Simulation summary

formula  symmetry  case  theory  remark  result  measured
CdV3ScO8  #36  -  PBE+U  -  maximum site-projected spin moment 1.860 Bohr magnetons  -
Cu4Fe10MnGe5  #166  -  DFT-PBE  -  maximum site-projected spin moment 2.580 Bohr magnetons  -
CrCuMgO4  #62  -  PBE+U  -  maximum site-projected spin moment 1.890 Bohr magnetons  -
Cu2Sc3GaO8  R-3m  +3% biaxial strain in the (11-20) plane, other dimensions held  DFT-HSE06  -  maximum site-projected spin moment 0.800 Bohr magnetons  -
infinite-layer CoCaO2  #123  -  HSEsol  -  maximum site-projected spin moment 2.232 Bohr magnetons  -
CrVCl6  -  freestanding sheet, uniaxial strain of +1% in the sheet plane, transverse to the shortest primitive vector, no Poisson relaxation  DFT-PBEsol  -  maximum site-projected spin moment 2.864 Bohr magnetons  -
GaNiTlF6  #163  -  PBE+U  -  maximum site-projected spin moment 1.860 Bohr magnetons  -
CaLuMn2O6  Pmc21  -  DFT-r2SCAN  -  maximum site-projected spin moment 3.390 Bohr magnetons  -
MnZnBa3O6  #167  -  PBE+U  -  maximum site-projected spin moment 3.150 Bohr magnetons  -
Mn2BiScO6  #146  -  DFT-r2SCAN  -  maximum site-projected spin moment 4.071 Bohr magnetons  -
manganese phosphorus triselenide (MnPSe3)  #148  -  LDA+SOC  -  maximum site-projected spin moment 4.113 Bohr magnetons  ordered moment = 4.74 μB (for Mn, 4.2 K, neutron powder diffraction)
cubic perovskite PaBaO3  -  -  DFT-PBEsol  doubtful  maximum site-projected spin moment 0.574 Bohr magnetons  -
NiAsS3  -  freestanding sheet, lattice fixed to that of NiPS3  MS2  -  maximum site-projected spin moment 1.445 Bohr magnetons  -
MnCuNa2F6  #99  -  DFT-r2SCAN  -  maximum site-projected spin moment 4.500 Bohr magnetons  -
VTiO4  #14  under biaxial strain of +1.5% in the (001) plane  DFT (LDA)  -  maximum site-projected spin moment 0.803 Bohr magnetons; E_strain 5.145 meV atom⁻¹; direction-averaged in-plane stress σip (positive for tension) 5.960 GPa  -
chromium sulfide bromide (CrSBr)  -  freestanding sheet, uniaxial ΔL/L0 = +2.4% along the in-plane direction orthogonal to a shortest lattice vector  DFT-HSE06  -  maximum site-projected spin moment 2.881 Bohr magnetons  -
CuMgO2  #187  -  DFT (LDA)  doubtful  maximum site-projected spin moment 0.281 Bohr magnetons  -
FeMgO2  #47  +1% biaxial strain in (001), no Poisson relaxation  DFT (LDA)  -  maximum site-projected spin moment 3.275 Bohr magnetons; E_strain 2.190 meV atom⁻¹; direction-averaged in-plane stress σip (positive for tension) 4.373 GPa  -
CoCl2  P-3m1  on the lattice of CoBr2  DFT-HSE06  -  maximum site-projected spin moment 2.720 Bohr magnetons  unstrained CoCl2 (rhombohedral, R-3m): ordered moment = 3.1 μB (for Co, neutron diffraction)
CdCr7O12  #204  -  PBE+U  -  maximum site-projected spin moment 3.060 Bohr magnetons  -
Al7Fe5Y  #44  -  DFT-PBE  -  maximum site-projected spin moment 2.220 Bohr magnetons  -
HfTiNb2O8  I-42m  -  DFT-PBE  -  maximum site-projected spin moment 1.016 Bohr magnetons  -
AlFeCo2  #65  -  SCAN  -  maximum site-projected spin moment 2.887 Bohr magnetons  CoFe0.5Al0.5 (Pm-3m): ordered moment = 2.68 μB (film, 10 nm, for Fe, 300 K, XMCD sum rules)
CdCuBr4  -  sheet  DFT-HSE06  -  maximum site-projected spin moment 0.605 Bohr magnetons  -
Mn2Ba3O5F2  #139  -  DFT-r2SCAN  -  maximum site-projected spin moment 3.790 Bohr magnetons  -
GdMn6GaGe5  P6mm  -  PBE+U  -  maximum site-projected spin moment 7.030 Bohr magnetons  -
Cr4InAuSe8  #216  -  DFT-r2SCAN  -  maximum site-projected spin moment 2.881 Bohr magnetons  -
nickel fluoride (NiF2)  #166  pressurized to 3 GPa  DFT (LDA)  -  maximum site-projected spin moment 1.626 Bohr magnetons  NiF2 (rutile with small orthorhombic distortion below TN, P42/mnm) at ambient pressure: ordered moment = 1.96 μB (single crystal, for Ni, 10 K, high-energy nonresonant magnetic x-ray diffraction)
Al4ZnMnTe8  #5  under biaxial strain of +1% in the (001) plane  PW91  -  maximum site-projected spin moment 4.538 Bohr magnetons  -
K2Ti4Cr2O13  C2/m  -  DFT-r2SCAN  -  maximum site-projected spin moment 2.210 Bohr magnetons  -
AuNi  #123  collinear AFM, moments changing sign from one (001) plane to the next  r2SCAN+rVV10  -  maximum site-projected spin moment 0.002 Bohr magnetons  -
LaMnO3  R-3c  -  WC  -  maximum site-projected spin moment 3.555 Bohr magnetons  LaMnO3 (Pnma): ordered moment = 3.87 μB (for Mn)